DFT results

SevenNet-0+D3(BJ) (machine-learned potential) run on Ca3Ga2O5Cl2 (I4/mmm, no. 139) finished: volume per atom = 14.0 Å3/atom
DFT (PBEsol) run on L21 LaAg2In, +1.5% biaxial strain in the (110) plane finished: volume per atom = 22.8 Å3/atom [lab value: unstrained LaAg2In (Fm-3m): volume 22.90 Å³/atom (diffraction)]
DFT (PBE) run on SrZn2Ge2 (I4/mmm), at 0.5 GPa finished: volume per atom = 20.8 Å3/atom
DFT (PBEsol) run on TaRuO4 (P21/c) finished: volume per atom = 10.1 Å3/atom
SevenNet-l3i5+D3(BJ) (machine-learned potential) run on Ge2SiN4 (Pm) finished: volume per atom = 11.8 Å3/atom
MACE-MPA-0 (machine-learned potential) run on wurtzite ZnTe (P63mc) finished: volume per atom = 29.9 Å3/atom [lab value: volume 27.59 Å³/atom (diffraction)]
DFT (r2SCAN) run on HfTiV2O8 (Cmm2, no. 35), +1% biaxial strain in the (010) plane finished: volume per atom = 10.8 Å3/atom
DFT (PBEsol) run on CuCd4As3 (P-6m2), at 1.5 GPa finished: volume per atom = 20.6 Å3/atom
PET-OMat-S+D3(BJ) (machine-learned potential) run on antifluorite Na2S, +0.5% biaxial strain in the (001) plane finished: volume per atom = 22.4 Å3/atom [lab value: unstrained Na2S (Fm-3m): volume 23.39 Å³/atom (diffraction)]
PBE+D3 run on LiBiO3 (R-3, no. 148) finished: volume per atom = 12.8 Å3/atom
DFT (PBEsol) run on NaSn2As2 (R-3m, no. 166), +1.2% uniaxial strain along [1-100] finished: volume per atom = 25.5 Å3/atom [lab value: unstrained NaSn2As2 (R-3m): volume 25.55 Å³/atom (diffraction)]
PET-OMAD-S (machine-learned potential) run on MgIn3 (Pm-3m, no. 221) finished: volume per atom = 23.8 Å3/atom
DFT (PBEsol) run on Zn3SeTe2 (P3m1), +2% biaxial strain in the (0001) plane finished: volume per atom = 26.8 Å3/atom
SevenNet-l3i5 (machine-learned potential) run on Li8HfO6 (R-3, no. 148) finished: volume per atom = 9.1 Å3/atom
DFT (PBEsol) run on GeSiN2O (P1), P1 order with 64% unlike pairs finished: volume per atom = 12.9 Å3/atom
DFT (PBEsol) run on rock-salt InN (Fm-3m, no. 225) finished: volume per atom = 12.5 Å3/atom [lab value: InN (P63mc): volume 15.39 Å³/atom (diffraction)]
GFN1-xTB (tight binding) run on AlB5N6 (Amm2, no. 38) (remark: doubtful: it relaxed to a cell whose proportions differ from the given one's by over 8%) finished: volume per atom = 10.9 Å3/atom
DFT (PBEsol) run on ScAl3N4 (P-43m, no. 215) finished: volume per atom = 11.4 Å3/atom
rigid-ion Morse (force field) run on beta-Li2TiO3, +1% biaxial strain in the (100) plane finished: volume per atom = 9.2 Å3/atom [lab value: unstrained Li2TiO3 (C2/c): volume 8.86 Å³/atom (diffraction)]
GFN1-xTB (tight binding) run on SnSi7Ge8 (P-4m2, no. 115) finished: volume per atom = 23.7 Å3/atom
MACE-MPA-0 (machine-learned potential) run on trigonal LiNbO3, +0.75% biaxial strain in the (0001) plane finished: volume per atom = 11.3 Å3/atom [lab value: unstrained LiNbO3 (R3c): volume 10.63 Å³/atom (293 K, diffraction)]
DFT (PBE) run on InAl5P6 (Cm, no. 8) finished: volume per atom = 21.7 Å3/atom
PBE+D3(BJ) run on In2SeS (Cm, no. 8), Cm order with 67% unlike pairs finished: volume per atom = 27.8 Å3/atom
PET-OMAD-S (machine-learned potential) run on Sn3C3Si2 (P3m1, no. 156) (remark: doubtful: it relaxed to a cell whose proportions differ from the given one's by over 8%) finished: volume per atom = 16.4 Å3/atom